HSE predicts that monoclinic Cd2MgS2Se (Cm) has a computed largest energy gap near the Fermi level of 2.436 eV and a computed electronic gap between occupied and empty levels of 2.436 eV.
WC predicts that the (110) surface of NbMoPt4 (Pmmm) (4.5 Å film) (remark: doubtful: it includes the strain energy of another functional's geometry) has a surface energy γ of 2.27 J/m².
rVV10 predicts that the V_In⁰ defect (site 2 of 3) in trigonal ordered In0.375Ga0.625Te0.125Se0.875 (P3m1) (48-site supercell, all Δμ = 0 relative to the elemental phases) has a formation enthalpy of 1.89 eV.
GGA-PBEsol predicts that a (100) film of CaMn2NP (about 7 Å thick (on the ordered crystal's own axes)) has a unit-cell edge length a of 6.743 Å, a b-axis length of 10.29 Å, a mean nearest-neighbor separation of 1.997 Å and a thickness between the outermost atoms of 5.393 Å.
r2SCAN-L gives orthorhombic Al4CuNiRuW (Fmm2) (remark: doubtful: it includes the strain energy of another functional's geometry) a mixing energy relative to Ru2NiCuAl4 and W2NiCuAl4 in the Pmmm structure of 24.93 meV per atom.
r²SCAN gives the Sb_Sn defect (site 1 of 3) in hexagonal LaSn6V6 (P6/mmm) (substituted fraction x = 1/18) a density of states N(E) averaged over approximately E_F ± 0.4 eV of 0.598 states/eV per atom.
WC gives HfV2Ga4 (I4/mmm) a computed electronic band gap of 0.00 eV. Experimentally, it has a band gap of 0 eV (a metal, no gap).
HSE gives the (11-20) surface of KScSe2 (P-3m1) (13.7 Å film) an IP of 4.91 eV.
vdW-DF3-opt1 gives the (1 0 0) tetragonal BeNaP surface (P4/nmm) (9.4 Å thick) a surface energy γ of 0.72 J/m².
SG4 predicts that the (1 1 0) cubic AgIrScZr surface (F-43m) (9.3 Å thick) has a vacuum work function of 3.76 eV.
N12 gives the (1 0 0) tetragonal GeMnPr surface (P4/nmm) (4.0 Å thick) a net spin moment of 1.64 μB per atom.
HSE predicts that Na3BaCa2Sb2Bi (Amm2) has a D_calc of 4.326 g/cm³, a mean nearest-neighbor separation of 3.203 Å, a unit-cell edge length a of 4.855 Å, a b-axis length of 14.48 Å, a c-axis lattice parameter of 8.067 Å and a mean interatomic distance between barium and its 15 nearest neighbouring atoms of 3.850 Å.
GGA-PBEsol gives the V_Cu⁰ defect (site 3 of 3) in orthorhombic ordered Ta0.5Nb0.5CuAl (Amm2) (calculated in a cell of 36 atoms) (remark: doubtful: the average over energy may be far from the value at the Fermi level itself, and can even change the other way) a density of states N(E) averaged over approximately E_F ± 0.4 eV of 0.727 states/eV per atom.
PBEsol0 gives monoclinic I4O3W2 (C2/m) a computed electronic band gap of 0.69 eV.
GGA-PBEsol predicts that the V_Pd⁰ defect in cubic Hf2MoPd (Fm-3m) (32-site supercell, all Δμ = 0 relative to the elemental phases) has a formation enthalpy of 3.20 eV.
mTASK predicts that the Pt_Zr⁰ defect in hexagonal Pt3Ti2Zr3 (P63/mcm) (calculated in a cell of 32 atoms) has a density of states N(E) averaged over approximately E_F ± 0.4 eV of 0.777 states/eV per atom.
HSEsol gives a (110) film of La3CuO6 (about 10 Å thick (on the ordered crystal's own axes), with Se for the outermost O) a computed electronic band gap of 1.10 eV.
rev-vdW-DF2 gives the (100) surface of CaScTiPt2 (I-4m2) (10.9 Å film) a vacuum work function of 3.45 eV.
LDA predicts that a 2D form of rhombohedral Se6Sn2Zr (R-3) (2 monolayers) (remark: doubtful: the gap is so narrow that the bands may be crossed or inverted) has a computed electronic band gap of 0.13 eV.
GGA-PBEsol predicts that orthorhombic ordered Zr2AuZn0.5Hg0.5 (Cmmm) has a V/N of 19.0 A^3/atom.
optPBE-vdW gives the (10-10) surface of YNiSn (P-62m) (6.2 Å film) a density of states N(E) averaged over approximately E_F ± 0.2 eV of 0.838 states/eV per atom.
PBEsol+DMFT gives cubic Ti (Im-3m) a largest lasting magnetic moment of any d shell in the paramagnetic regime of 0.365 Bohr magnetons, a maximum equal-time d-shell moment of 1.724 Bohr magnetons and a m*/m_band of 1.319.
HSE predicts that Sn substituting for Bi in YZrBi (I4/mmm) (1 in 10) (remark: doubtful: it includes the strain energy of another functional's geometry) has a substitutional energy of 0.07 eV.
r²SCAN gives the Ni_Ge⁰ defect (site 1 of 5) in monoclinic Ge5NiPt4Ti5 (Cm) (45-site supercell, all Δμ = 0 relative to the elemental phases) a formation enthalpy of 3.35 eV.
HSE gives the Cu_Ag⁰ defect in rhombohedral AgCu6 (R-3) (copper-rich, 28 atoms/cell) (remark: doubtful: it includes the strain energy of another functional's geometry) a formation enthalpy of -0.03 eV.
r²SCAN gives a neutral Cu-on-Pd antisite in NbPdCu4 (F-43m) (24-atom cell) an average nearest-neighbor outward relaxation at the defect site of -0.006 Å and a maximum change in position of a host atom of 0.029 Å.
PET-MAD-S 1.6 (machine-learned potential) predicts that hexagonal GeIrTi (P-6m2) has a V/N of 15.2 A^3/atom.
LDA predicts that the (1 1 0) cubic Li2SiZn surface (F-43m) (6.3 Å thick) has a vacuum work function of 3.21 eV.
r²SCAN predicts that K substituting for Cs (10-fold site) in Cs3MnF7 (P4/mbm) (1 in 12) has a cell spin magnetic moment of 12 Bohr magnetons and a highest spin magnetic moment among all atomic sites of 2.573 Bohr magnetons.
MACE-MPA-0 (machine-learned potential) gives trigonal ordered Cd0.5Hg0.5S0.25Se0.75 (P3m1) a G_H of 13.16 GPa, a Hill-averaged Young's modulus of 35.63 GPa, an elastic stiffness c11 of 58.15 GPa, an elastic stiffness c12 of 34.11 GPa, an elastic stiffness c13 of 27.59 GPa and an elastic stiffness c33 of 71.93 GPa.
GGA-PBEsol gives the P_Se defect (site 2 of 9) in a sheet of HfSSe9Sn4 (substituted fraction x = 1/18) (remark: doubtful) a cell spin magnetic moment of 0.324 Bohr magnetons and a highest spin magnetic moment among all atomic sites of 0.091 Bohr magnetons.
rVV10 predicts that a 2D form of triclinic In2S3Si (P-1) (3 monolayers) has a cleaving energy of 0.46 J/m².